When the Cs2Rb2Se3S3 (010) surface (#8) (15.9 Å slab) is calculated with LDA (remark: doubtful: it includes the strain energy of another functional's geometry), the surface formation energy is 0.3 J/m².

We ran PBEsol on ZrHfGeSiO8 (#6) and found that its mean interatomic distance between hafnium and its 6 nearest neighbouring atoms is 2.058 Å and its mean interatomic distance between zirconium and its 6 nearest neighbouring atoms is 2.071 Å.

We ran PBE on a (001) film of Pd (about 14 Å thick, with Pt for the outermost Pd) and found that its density of electronic states g(E) within roughly 0.2 eV on either side of the Fermi level is 2.224 states/eV per atom.

When the cubic titanium(II) hydride (110) surface (13.9 Å slab) is calculated with PBEsol, the calculated energy gap is 0.0 eV. Measurements on bulk TiH2 (Fm-3m) find a band gap of 0 eV (metallic, no gap).

We ran PBEsol on AlGa3In2N6 (#8) and found that its atomic volume is 13 Å3/atom.

When the Zn2MgTe3 (100) surface (#44) (8.7 Å slab) is calculated with WC, the E_vac − E_CBM is 3.4 eV.

We ran PBE on the ThCr2Si2-type Pd2LaAs2 (100) surface (4.3 Å slab) and found that its surface formation energy is 0.8 J/m².

We ran r²SCAN+rVV10 on the alpha-quartz germanium oxide (0001) surface (5.8 Å slab) and found that its E_vac − E_CBM is 6.2 eV.

We ran r²SCAN+rVV10 on H_i^0 in MnRb2S2 (#72) (30-atom cell, μi = μi(pure element)) (remark: not the ground state; doubtful: it includes the strain energy of another functional's geometry) and found that its defect formation enthalpy ΔHf is 1.1 eV.

We ran PBE on the (100) surface of IrPdSi2 (Pmn21) (3.5 Å film) (remark: doubtful: it includes the strain energy of another functional's geometry) and found that its surface formation energy is 1.4 J/m².

We ran PBEsol on yttrium monoaluminate (YAlO3) (#167) and found that its static dielectric constant ε0 is 57. As measured, YAlO3 (phase not stated) has a static permittivity of 16 (77 K, at 10 GHz).

When Sn_Ga in Al2GaN3 (#156) (sublattice concentration 1/4) is calculated with PET-OMat-S (machine-learned potential), the substitutional energy is 2.5 eV.

We ran PBE on a sheet of La3LuTe12 and found that its formation energy per atom is -1.0 eV/atom.

When B_i^0 in epsilon-tungsten hemicarbide (27-atom supercell, W-rich conditions) is calculated with PBE, the defect formation enthalpy ΔHf is 1.0 eV.

We ran HSE06 on Hf_V in trisodium orthovanadate (Na3VO4) (#121) (+2.4% (001) epitaxial strain, dopant fraction 1/4) and found that its calculated largest gap near EF is 4.613 eV, its calculated energy gap between occupied and unoccupied states is 0.664 eV, its total spin magnetic moment of the cell is 1 μB and its maximum local spin moment is 0.240 μB.

We ran PET-OMat-S+D3(BJ) (machine-learned potential) on InAl3P2AsSb (#6) and found that its formation energy per atom is -0.3 eV/atom.

We ran r²SCAN+rVV10 on SnGe2S3Se3 (#157) and found that its atomic volume is 23 Å3/atom.

When Pb2La3Ca3 (#166) is calculated with PBE (remark: doubtful: it includes the strain energy of another functional's geometry), the formation energy per atom is -0.3 eV/atom.

We ran HSE06@PBE on a neutral Se vacancy (site 2 of 3) in Pd2TeSe3 (P21) (24-atom cell) and found that its calculated largest gap near EF is 0.681 eV and its calculated energy gap between occupied and unoccupied states is 0.681 eV.

We ran PBE+D3(BJ) on an isolated sheet of 3R-molybdenum(IV) sulfide (#160) (layer count 2) (remark: doubtful) and found that its ionization potential is 5.4 eV. In experiments on MoS2 (2H monolayer, P63/mmc), the ionisation energy is 6.02 eV (monolayer, UPS).

When rock-salt rubidium fluoride (#225) is calculated with AM05, the atomic volume is 22 Å3/atom. Experiment gives RbF (Fm-3m) a volume of 22.43 Å³/atom (diffraction).

When Ge_Si in TaAlCSi (#160) (sublattice concentration 1/7) is calculated with PBE, the substitutional energy is 0.0 eV.

We ran r2SCAN on H_i^0 in magnesium monoxide (MgO) (32-site supercell) and found that its maximum host-atom displacement Δr_max is 0.108 Å.

We ran revPBE on the orthorhombic platinum monosilicide (100) surface (5.6 Å slab) (remark: doubtful: it includes the strain energy of another functional's geometry) and found that its surface formation energy is 1.4 J/m².